{"compound": "tantalum niobium silicide (Ta2NbSi6)", "space_group": "C222, no. 21", "system": "fixed Ta2NbGe6 cell", "method": "revPBE", "N(E) within ~0.2 eV of EF [states/eV per atom]": 0.392}
{"compound": "MoSeTe", "space_group": "P-6m2, no. 187", "system": "-4.5% biaxial strain parallel to (0001)", "method": "rVV10", "lowest optical phonon frequency at Γ (imaginary shown as negative) [cm^-1]": 24.01}
{"compound": "BiSbS3", "system": "two-dimensional structure, biaxial in-plane strain ε = +0.8%", "method": "PBEsol", "ionization energy [eV]": 6.3}
{"compound": "AlIn6P5As2", "space_group": "R3m, no. 160", "method": "PET-OMat-S (machine-learned potential)", "elastic modulus C44 [GPa]": 26.82, "polycrystalline Poisson's ratio ν (Hill average)": 0.275, "empirically predicted hardness HV [GPa]": 4.594, "isotropic aggregate VP [km s⁻¹]": 4.629, "isotropic aggregate VS [km s⁻¹]": 2.579, "elastic Debye temperature θD [K]": 286.9}
{"compound": "CoCu intermetallic", "space_group": "R-3m, no. 166", "method": "PBE", "mean atomic volume [Å^3/atom]": 11}
{"compound": "MgSiO3 (magnesium metasilicate)", "space_group": "C2/m, no. 12", "system": "uniaxial [010] strain of +2.25%, laterally clamped", "method": "PBE", "remark": "without LO-TO splitting", "highest Γ-point phonon frequency [cm^-1]": 993, "measured": "unstrained MgSiO3 (R-3): highest zone-centre phonon = 802 cm⁻¹ (powder, 293 K, Raman spectroscopy)"}
{"compound": "Co3GaSnS2", "space_group": "R-3m", "method": "HSE06", "remark": "doubtful: the step to a band edge, which was taken from another method's bands, may not hold here", "computed min. direct gap [eV]": 0.727}
{"compound": "GeSiN2O", "space_group": "Cm, no. 8", "method": "PBEsol", "electron band mass [m_e]": 0.45}
{"compound": "half-Heusler MnPdSb", "space_group": "F-43m", "system": "no spin", "method": "PBEsol", "remark": "doubtful", "N(E) within ~0.4 eV of EF [states/eV per atom]": 2.486}
{"compound": "ScZnInO4", "space_group": "R3m", "method": "r2SCAN+rVV10", "electron band mass [m_e]": 0.34}
{"compound": "Mg2FeH6 (magnesium iron hydride)", "space_group": "Fm-3m, no. 225", "method": "PBEsol", "computed bandgap energy [eV]": 1.8}
{"compound": "GeSi5N8", "space_group": "I-4, no. 82", "system": "-1.5% [110] uniaxial strain", "method": "GFN1-xTB (tight binding)", "electron band mass [m_e]": 0.92}